Simulation summary

With r²SCAN, we obtain for NpAsS in P21/m (remark: the magnetic order is undecided) a largest atomic moment of 3.63 μB, a magnetisation of 0.70 T, a size of the spin polarisation at Fermi level of 53 % and a lead of parallel spins over the best other order of 3 meV per magnetic atom.

Measurements on CeB2C2 (P4/mbm) find an ordered moment of 1.5 μB (for Ce, 4.7 K, neutron powder diffraction). Calculations on CeB2C2 in P4/mbm with r2SCAN+rVV10 yield a largest atomic moment of 0.79 μB, a magnetisation of 0.20 T, a size of the spin polarisation at Fermi level of 60 % and a lead of parallel spins over the best other order of -7 meV per magnetic atom.

Calculations on AgCdSb2O7 in Imma with r²SCAN yield a largest atomic moment of 0.38 μB, a magnetisation of 0.00 T and a lead of parallel spins over the best other order of -20 meV per magnetic atom.

Calculations on Y2NiRu in Fm-3m with r²SCAN yield a largest atomic moment of 0.51 μB, a magnetisation of 0.06 T, a size of the spin polarisation at Fermi level of 5 % and a lead of parallel spins over the best other order of 3 meV per magnetic atom.

Calculations on Bi2Mn12O25 in I4/m with r2SCAN+U (remark: the magnetic order is undecided) yield a largest atomic moment of 3.20 μB, a magnetisation of 1.10 T, a size of the spin polarisation at Fermi level of 100 % and a lead of parallel spins over the best other order of 3 meV per magnetic atom.

Calculations on VCu2Ga5 in I4/mmm with r²SCAN yield a largest atomic moment of 2.01 μB, a magnetisation of 0.00 T, a size of the spin polarisation at Fermi level of 0.0 % and a lead of parallel spins over the best other order of -40 meV per magnetic atom.

With r²SCAN, we obtain for La2Be3Si in P6/mmm a largest atomic moment of 0.29 μB, a magnetisation of 0.18 T, a size of the spin polarisation at Fermi level of 17 % and a lead of parallel spins over the best other order of 41 meV per magnetic atom.

With r²SCAN, we obtain for FeCoAs2 in P21/m a largest atomic moment of 1.79 μB, a magnetisation of 0.00 T, a size of the spin polarisation at Fermi level of 0.0 % and a lead of parallel spins over the best other order of -68 meV per magnetic atom.

Calculations on CePdBi in P63/mmc with r2SCAN+rVV10 yield a largest atomic moment of 1.03 μB, a magnetisation of 0.15 T, a size of the spin polarisation at Fermi level of 73 % and a lead of parallel spins over the best other order of 2 meV per magnetic atom.

Measurements on Ce2SnS5 (Pbam) find an ordered moment of 1.15 μB (for Ce, in the basal plane, 1.8 K, SQUID magnetometry). With r²SCAN, we obtain for Ce2SnS5 in Pbam (remark: the magnetic order is undecided) a largest atomic moment of 0.90 μB, a magnetisation of 0.12 T, a size of the spin polarisation at Fermi level of 81 % and a lead of parallel spins over the best other order of 2 meV per magnetic atom.

With r²SCAN, we obtain for Dy2Tm3Pd2Tl in I-42m (remark: 4f moments left out; the magnetic order is undecided) a largest atomic moment of 0.05 μB, a magnetisation of 0.04 T and a size of the spin polarisation at Fermi level of 1 %.

With r²SCAN, we obtain for UFe2Ge2 in I4/mmm a largest atomic moment of 2.78 μB, a magnetisation of 0.34 T, a size of the spin polarisation at Fermi level of 44 % and a lead of parallel spins over the best other order of -29 meV per magnetic atom.

With r2SCAN+rVV10, we obtain for TiPd in P4/mmm a largest atomic moment of 0.64 μB, a magnetisation of 0.00 T, a size of the spin polarisation at Fermi level of 0.0 % and a lead of parallel spins over the best other order of -8 meV per magnetic atom.

Calculations on FeSi2 in P4/mmm with r²SCAN (remark: the magnetic order is undecided) yield a largest atomic moment of 0.18 μB, a magnetisation of 0.05 T, a size of the spin polarisation at Fermi level of 73 % and a lead of parallel spins over the best other order of 0.0 meV per magnetic atom.

Calculations on CuCr2O7 in C2 with r2SCAN+U (remark: the magnetic order is undecided) yield a largest atomic moment of 0.66 μB, a magnetisation of 0.09 T and a lead of parallel spins over the best other order of 0.0 meV per magnetic atom.

In the lab, CeAs (Fm-3m) shows an ordered moment of 0.8 μB (for Ce). With GGA-PBE, we obtain for rock-salt CeAs a largest atomic moment of 0.68 μB, a magnetisation of 0.16 T, a size of the spin polarisation at Fermi level of 77 % and a lead of parallel spins over the best other order of 16 meV per magnetic atom.